| compound | symmetry | system | functional | remark | result | expt. |
|---|---|---|---|---|---|---|
| CsCl-type AgY | - | - | revTPSS | - | density of states within about 0.4 eV of the Fermi level 0.848 states/eV per atom | - |
| Pb2Sb2O4BrCl | Amm2 | uniaxial strain ∥ [001]: -1.6% | GGA-PBEsol | without LO-TO splitting | top optical phonon 547 cm⁻¹ | - |
| AlCoPt2 | P4/mmm | - | MACE-MPA-0 (machine-learned potential) | - | volume 14.0 Å³ per atom | - |
| L10 FeNi | - | - | vdW-DF2 | - | volume 12.1 Å³ per atom | volume 11.49 Å³/atom (diffraction) |